## monoclinic As3 Nb2 P3 Ta3 V1 [No. 5]
r2SCAN results
cell length a: 4.763 Å
unit cell dimension b: 11.50 Å
unit-cell edge length c: 7.521 Å
cell angle beta (conventional cell): 108.4 degrees

## orthorhombic Bi2 S2 Se1 [No. 71], (100) slab, 12.2 Å thick film
HISS results
E_vac − E_VBM: 5.83 eV

## B20 manganese silicide [No. 198]
PBEsol results
density of states N(E) averaged over approximately EF ± 0.4 eV: 0.763 states/eV per atom
spin polarisation near the Fermi level: -20.92 %
maximum site-projected spin moment: 0.940 Bohr magnetons
experimental value: ordered moment = 0.4 μB (B20, for Mn, approximate, low-temperature helical phase)

## orthorhombic Cr1 Ir2 Rh1 [No. 40]
PBEsol results
net spin moment: 0.10 Bohr magnetons per atom

## orthorhombic Ba1 Ir2 Sn2 [No. 70]
PBEsol results
mean atomic volume: 24.6 Å³ per atom

## tetragonal B2 Ba1 Rh2 [No. 139], (101) slab, 3.7 Å thick film
r2SCAN results
calculated VBM–CBM gap: 0.00 eV

## Cu2ZnGeS2Se2 [Fmm2], Ga substituting for Ge, 12.5% Ga
HSE06 results
calculated widest band gap in the vicinity of the Fermi level: 1.138 eV
calculated energy of the lowest unoccupied state relative to the highest occupied state: 0.000 eV
experimental value: Cu2ZnGeS2Se2 (alloy, I-4): band gap = 1.69 eV (film, external quantum efficiency edge)

## monoclinic Ge2 Ni1 Zr2 [No. 12]
optPBE-vdW results
density of states N(E) averaged over approximately EF ± 0.4 eV: 0.535 states/eV per atom

## monoclinic Au1 Br5 La4 [No. 12], (010) slab, 6.1 Å thick film
r2SCAN results
⟨dNN⟩: 2.992 Å
film thickness (nucleus to nucleus): 4.650 Å
smallest interatomic separation: 2.864 Å

## zircon-type scandium orthoarsenate [No. 141], neutral As vacancy (VAs), supercell size: 36 atoms
r2SCAN results
net spin magnetization integrated over the cell: 1 Bohr magnetons
maximum site-projected spin moment: 0.405 Bohr magnetons

## orthorhombic Ag1 Au1 La2 Mg4 [No. 38], Sn replacing Mg (SnMg) (next to 2 Ag, 1 Au, 5 La and 4 Mg), 1 in every 16 substituted
PBEsol results
density of states N(E) averaged over approximately EF ± 0.4 eV: 0.643 states/eV per atom

## orthorhombic Ag1 N2 Na1 O4 [No. 43], (100) slab, 7.7 Å thick film
PBEsol results
surface energy: 0.11 J/m2

## tetragonal Al2 Mg1 Se4 [No. 82], neutral Mg vacancy (VMg), supercell size: 35 atoms
r2SCAN results
average outward movement of the atoms coordinating the defect site: -0.145 Å
largest host-atom relaxation distance: 0.159 Å

## trigonal Cd2 Cs1 Rb1 Sb2 [No. 164], Sn replacing Sb (SnSb), 1 in every 8 substituted
LDA results
remark: doubtful: it includes the strain energy of another functional's geometry
substitution energy: 1.08 eV

## orthorhombic Be1 Se3 Te2 Zn4 [No. 44], Li replacing Zn (LiZn) (site 2 of 4), 1 in every 12 substituted
r2SCAN results
substitution energy: -0.22 eV

## Ru2 Si1, (010) film, ≈8 Å thick, Ru → W substitution at the outermost Ru sites
vdW-DF2 results
calculated VBM–CBM gap: 0.00 eV